{"compound": "Cu3SbS4", "space_group": "P-43m", "system": "-2.4% uniaxial strain along [111]", "method": "optB88-vdW", "V/N [Å3/atom]": 20.2, "experiment": "unstrained Cu3SbS4 (I-42m): volume = 19.55 Å³/atom (diffraction)"}
{"compound": "Mg-Y-Fe compound Mg2YFe2", "space_group": "I4/mmm", "method": "hybrid DFT (HSE06)", "remark": "doubtful", "V/N [Å3/atom]": 21.4}
{"compound": "Sr4ZnCd", "space_group": "Cmmm", "method": "vdW-DF3-opt1", "V/N [Å3/atom]": 36.4}
{"compound": "As4S3O", "space_group": "P1", "system": "(001) plane strained biaxially by -3%", "method": "DFT (LDA)", "V/N [Å3/atom]": 19.1}